Simulation summary

r2SCAN gives interstitial hydrogen in Fe₂RbP₂ in I4/mmm, no. 139 a volume that one added H atom takes up of -1.0 Å³ and a change of the cell's net moment with one H atom added of 0.00 μB.
r2SCAN+rVV10 predicts that the (221̄) surface of MoTe₁₆Se₇O₅₆ in Cm, no. 8 has a surface energy of 0.46 J/m².
a search for surface states (r2SCAN) predicts that chalcopyrite ZnSiAs2 in I-42d (remark: may differ on a face or cut of like energy) has a calculated reach of empty surface states into the gap of 0.76 eV, a calculated reach of filled surface states into the gap of 0.00 eV and a calculated part of the gap that surface states fill of 0.76 eV.
r2SCAN gives Tl₃Te₂ in P3̄m1, no. 164 a shear modulus of 6 GPa and a Young's modulus of 17 GPa.
RPBE predicts that TaB in Cmcm (remark: −0.89 eV on another face) has an adsorption energy of H by RPBE of -0.432 eV.
Experimentally, Pr2O2S (P-3m1) has a density of 6.16 g/cm³ (hexagonal). r2SCAN gives Pr2O2S in P-3m1 a density of 5.97 g/cm³ and an energy above competing phases of -128 meV/atom.
HSE06 predicts that thallium metavanadate in Pbcm, no. 57 has a calculated least direct gap of 3.92 eV and a calculated band gap with spin-orbit coupling of 3.84 eV.
r2SCAN+rVV10 gives the (101̄) surface of barium thiosilicate in P2₁/m, no. 11 an ionization potential of 4.47 eV.
r2SCAN gives SnTi₃O₈ in P2, no. 3 an energy of a vacancy of O in a face of 1.12 eV.
r2SCAN+rVV10 predicts that the (201) surface of Tl₃KSe₂ in C2/m, no. 12 has a surface energy of 0.20 J/m².
r2SCAN+rVV10 gives Ga₆CdTe₁₀ in C2, no. 5 a flatness of the equilibrium shape of 1.14, a share of the equilibrium shape on its main form of face of 18 % and a mean surface energy of the equilibrium shape of 0.48 J/m².
r2SCAN gives the (401) surface of Au₂Y₅Si₂ in Cmce, no. 64 a work function of 3.39 eV.
r2SCAN+rVV10 predicts that CuLiTe in F4̄3m, no. 216 has a density of 5.90 g/cm³, an energy above competing phases of 15 meV/atom and a cohesive energy of 3.36 eV/atom.
r2SCAN gives Pt₂FeTi in I4/mmm, no. 139 a density of 14.19 g/cm³, an energy above competing phases of -22 meV/atom, a cohesive energy of 5.95 eV/atom and a states at Fermi level of 0.53 per eV per atom.
r2SCAN predicts that AuBe15Ge16P32 in P-4 has a bulk modulus of 91 GPa.
r2SCANh gives FeNi₁₅Sr₁₆O₄₈ in Cm, no. 8 a calculated band gap of 2.06 eV.
r2SCAN gives the (301̄) surface of BiY₃S₆ in P2₁/m, no. 11 a surface energy of 0.54 J/m².
r2SCAN gives Mn₅Ge in P2₁/m, no. 11 a largest atomic moment of 3.78 μB, a magnetisation of 0.46 T, a size of the spin polarisation at Fermi level of 26 % and a lead of parallel spins over the best other order of -118 meV per magnetic atom.
r2SCAN predicts that C15 YIr2 in Fd-3m has a density of 14.68 g/cm³, an energy above competing phases of -151 meV/atom, a cohesive energy of 7.00 eV/atom and a states at Fermi level of 0.52 per eV per atom.
r2SCANh gives Bi8Cd16Sb7PO48 in R3 a volume of 13.5 Å³ per atom.
r2SCAN+rVV10 gives the (100) surface of CuPb₁₅S₄₈ in Cm, no. 8 a surface energy of 0.25 J/m².
In experiments on NdMnO3 (Pnma), the volume is 11.67 Å³/atom (323 K, diffraction). r2SCAN gives neodymium manganite in Pnma, no. 62 a volume of 11.8 Å³ per atom.
r2SCAN gives Ni₇Y₂ in R3̄m, no. 166 a bulk modulus of 150 GPa.
r2SCAN+rVV10 predicts that PbS₃ in P2₁/m, no. 11 has an energy of a vacancy of S in a face of 0.11 eV.
In the lab, the (100) surface of SnS (Pnma) shows an ionisation energy of 4.87 eV (orthorhombic (GeS-type, Pnma), (100) face, XPS secondary cut-off) and an electron affinity of 3.78 eV (orthorhombic (GeS-type, Pnma), (100) face, photoemission plus optical absorption). HSE06, as a correction to r2SCAN+rVV10 gives the (100) surface of α-tin(II) sulfide in Pnma, no. 62 an ionisation energy by HSE06 of 4.64 eV and an electron affinity by HSE06 of 3.46 eV.
r2SCAN predicts that the (111) surface of Ga₂Pt₄Ca in P4₂/mnm, no. 136 has a surface energy of 1.42 J/m².
r2SCAN predicts that Al₂Pt₂La in I4/mmm, no. 139 has a net moment of 0.00 μB per atom.
HSE06 predicts that Bi₄SiTe₇ in P3̄m1, no. 164 has a calculated band gap of 0.97 eV.
HSE06 predicts that RaV2O6 in Pnma has a calculated band gap of 4.38 eV.
r2SCAN+U predicts that Mo₅Fe₅Sr₉NaO₃₀ in I4̄, no. 82 has an energy of formation of -2.50 eV per atom.
r2SCAN gives Os₇Co in P6̄m2, no. 187 a volume of 13.6 Å³ per atom.
r2SCAN predicts that Ca3CePt4 in Pm has a largest atomic moment of 0.78 μB, a magnetisation of 0.00 T, a size of the spin polarisation at Fermi level of 0.00 % and a lead of parallel spins over the best other order of -5 meV per magnetic atom.